First-principles data

compound; space group; theory; result; experiment
tetragonal MnTiS8; #89; r2SCAN+SOC; density of states within about 0.2 eV of the Fermi energy 0.241 states/eV per atom; -
orthorhombic AgEu; #62; DFT (r2SCAN); mean atomic volume 28.8 Å³/atom; volume = 29.95 Å³/atom (diffraction)